DFT results

formula; space group; system; theory; remark; volume [Å³/atom]; measured
Co3Si2; R-3m; -; HSE06; doubtful; 12.6; -
trigonal BiGa2Al3As6; P3m1; -; LDA; -; 24.1; -
orthorhombic RuNi; Pmmn; -; PBEsol; -; 12.0; -
monoclinic La2AgAuIn2Ga4; C2; -; r2SCAN; -; 22.2; -
rhombohedral AlB4As5; R3m; -; PBEsol; -; 15.2; -
rhombohedral NiMn; R-3m; -; HSE06; -; 13.8; NiMn (P4/mmm): volume 11.89 Å³/atom (diffraction)
cubic TiRuFeGe; F-43m; uniaxial [001] strain of +3%; r2SCAN; -; 13.1; -
θ-Al2O3; -; -; rigid-ion Morse (force field); -; 8.9; volume 9.37 Å³/atom (diffraction)
Na2PdH6; Fm-3m; -; MS0; -; 10.5; -
rhombohedral RbTlBa2Cl6; R3; -; HSE06; -; 39.0; -
cubic Cd4Se3S; P-43m; -; r2SCAN; -; 28.0; -
orthorhombic YWO4; Cmmm; -; PBEsol; -; 12.9; -